O4 Si1 Sn1 (Cmmm), Zr atom occupying a Sn lattice site, under +2% of biaxial strain in the (001) plane ({001} on the underlying tetragonal axes), 1 in 4; HSE06@PBE; calculated widest gap in the density of states around EF 4.076 eV; calculated E_gap (HOMO-LUMO) 4.076 eV
O2 Si1 (Cc); LAK (remark: doubtful: it includes the strain energy of another functional's geometry); E_f -3.1 eV per atom; vs experimental value: formation enthalpy = -907.4 kJ/mol (298.15 K, assessed thermochemical data)
GaAl2As2P (P3m1); DFT-HSE06; calculated widest gap in the density of states around EF 1.978 eV; calculated E_gap (HOMO-LUMO) 1.978 eV
Ta (Im-3m), (111) surface, 5.7 Å film; DFT-PBEsol; mean NN distance 2.672 angstrom; film thickness t from the outermost nuclear positions 4.146 angstrom; shortest nearest-neighbor distance 2.668 angstrom
fcc Co(001) surface, 5.3 Å film; EAM (force field); specific surface energy 2.8 J/m2; vs experimental value: Co (Fm-3m): mean surface energy = 1.95 J/m² (solid-vapour, near melting point)
Ag1 Se2 Tl1(112̄0) surface (R3m), 6.5 Å film; PBEsol+D3(BJ); IP 5.3 eV
Si2 Ta1(001) surface (I4/mmm), 4.1 Å film; BLYP; work function φ 4.0 eV; vs experimental value: Si2 Ta1 (P6222): work function = 4.71 eV (298 K)
α-BeO(112̄0) surface, 10.8 Å film; HSE06@PBE; calculated lowest direct band-gap energy E_dir 7.649 eV; vs experimental value: bulk BeO (P63mc): band gap = 10.59 eV (ground-state structure, not zinc-blende; at Γ)
Mo1 Re1 S8 W2 (Pmm2), neutral W monovacancy (site 1 of 2), 24-atom cell; rev-vdW-DF2 (remark: doubtful); electronic density of states near the Fermi level (within about 0.4 eV) 0.541 states/eV per atom
As1 Cd1 Pd5 (P4/mmm); DFT-r2SCAN; electronic density of states near the Fermi level (within about 0.4 eV) 0.336 states/eV per atom
face-centered cubic Pt(001) surface, 5.9 Å film; RPBE (remark: doubtful: it includes the strain energy of another functional's geometry); specific surface energy 1.6 J/m2; vs experimental value: Pt (Fm-3m): mean surface energy = 2.49 J/m² (by extrapolating the liquid's surface tension to 0 K)
L12-ordered CoPd₃(111) surface, 8.9 Å film; AM05; work function φ 5.0 eV
MnP-type PdGe; DFT-PBE; electronic density of states near the Fermi level (within about 0.4 eV) 0.278 states/eV per atom
Al2 As1 Sb1 (P3m1); PET-OMat-S (machine-learned potential); Hill-averaged shear modulus GH 31.99 GPa; Young's modulus E in the Hill approximation 80.79 GPa; elastic modulus C11 102.6 GPa; elastic modulus C12 38.38 GPa; elastic modulus C13 27.99 GPa; elastic modulus C33 117.0 GPa
Co1 Si2 Ti1 Zr1(100) surface (I4̄m2), 5.7 Å film; DFT-r2SCAN; electronic density of states near the Fermi level (within about 0.2 eV) 0.470 states/eV per atom; spin polarization around the Fermi energy 6.95 %; largest atomic spin magnetic moment 1.308 μB
YScInN3 (I4mm), (110) surface, 7.0 Å film; DFT (LDA); IP 4.1 eV
Ir1 Pt3 Si4 (Pm), neutral Si-on-Pt antisite (site 3 of 3), 32-atom cell; DFT-r2SCAN; average displacement of first-nearest-neighbor atoms away from the defect site 0.001 angstrom; maximum host-atom displacement 0.118 angstrom
Bi2 Ni3 Sn2 (C2/m); DFT-PBEsol; average volume per atom 19 Å³/atom
Bi1 K1 O3(112̄0) surface (R3̄c), 12.1 Å film; DFT-PBEsol; calculated energy gap 0.0 eV; vs experimental value: bulk Bi1 K1 O3 (phase not stated): band gap = 2.04 eV
Fe1 Ni2(100) surface (I4/mmm), 3.8 Å film; DFT-PBE; spin polarization around the Fermi energy -73.10 %; largest atomic spin magnetic moment 2.891 μB
CsKS (F-43m), (110) surface, 13.7 Å film; DFT-r2SCAN; calculated energy gap 2.2 eV
tetragonal IrV(110) surface, 7.7 Å film; DFT-r2SCAN; work function φ 4.9 eV
Au1 Na1 (Pm3̄m); DFT-PBE; average volume per atom 22 Å³/atom
Al2 Co1 Rh1(110) surface (P4/mmm), 8.3 Å film; SevenNet-l3i5 (machine-learned potential); specific surface energy 1.7 J/m2